As measured, Sn (I41/amd) has a volume of 27.06 Å³/atom (298 K, diffraction). LAK gives Sn [Fm-3m] a volume per atom of 30.0 Å3/atom.
optB88-vdW gives PtPdCo2Si4 [Pm] (-1% uniaxial strain along [010]) (remark: doubtful: it includes the strain energy of another functional's geometry) a strain energy of 1.250 meV/atom.
WC gives Co4HfZrSi4 [C2/m] (+1.5% uniaxial strain along [001], other dimensions held) a mean density of states in a window of roughly ±0.2 eV centred on E_F of 0.573 states/eV per atom.
MACE-MPA-0 (machine-learned potential) gives Ni3FeSi4 [R3] a min. optical phonon freq. at Γ (imag. as negative) of 142.9 1/cm.